Volume, by material and method

monoclinic KCrF3. Calculations give 15.24 Å³/atom with PBE, 15.45 Å³/atom with PET-OMat-S (machine-learned potential) and 14.48 Å³/atom with r2SCAN. Measurements give 14.55 Å³/atom (diffraction).

C6H18Cl2N2O2 (P-1). Calculations give 8.55 Å³/atom with r2SCAN+rVV10. Measurements give 9.00 Å³/atom (293 K, diffraction).

SrAl2O4 (P21). Calculations give 13.62 Å³/atom with PBEsol, 13.74 Å³/atom with PBE0 and 13.76 Å³/atom with HSE06. Experiment gives 13.71 Å³/atom (diffraction).

Au7P10I (P-31m). Calculations give 20.86 Å³/atom with r2SCAN and 21.29 Å³/atom with PBE. Measurements give 20.44 Å³/atom (diffraction).

K3Ce(PO4)2 (P21/m). Calculations give 14.5 Å³/atom with r2SCAN+U. Measurements give 14.57 Å³/atom (diffraction).

Ruddlesden–Popper Na2La2Ti3O10. Calculations give 12.27 Å³/atom with PBEsol, 12.69 Å³/atom with PBE and 12.71 Å³/atom with PET-OMat-S (machine-learned potential). In the lab it is 12.36 Å³/atom (diffraction).

L10 TiHg (P4/mmm). Calculations give 17.27 Å³/atom with LDA and 17.9 Å³/atom with PBEsol. In the lab it is 18.29 Å³/atom (diffraction).

C4H11NO2S (Pmn21). Calculations give 8.447 Å³/atom with r2SCAN+D3(BJ), 8.34 Å³/atom with r2SCAN+rVV10 and 8.562 Å³/atom with r2SCAN+D3(BJ)-ATM. Experiment gives 8.89 Å³/atom (100 K, diffraction).

NaSn2 (C2/m). Calculations give 29.55 Å³/atom with r2SCAN. Measurements give 28.91 Å³/atom (150 K, diffraction).

19H-SiC (P3m1). Calculations give 10.35 Å³/atom with PBEsol, 10.5 Å³/atom with PBE and 10.32 Å³/atom with r2SCAN. Experiment gives 10.34 Å³/atom (diffraction).

LiInSiO4 (Pnma). Calculations give 11.03 Å³/atom with r2SCAN, 10.91 Å³/atom with r2SCAN+rVV10 and 11.05 Å³/atom with HSE06. Experiment gives 11.02 Å³/atom (293 K, diffraction).

C2H7N11 (P-1). Calculations give 9.51 Å³/atom with r2SCAN+rVV10. Measurements give 10.09 Å³/atom (200 K, diffraction).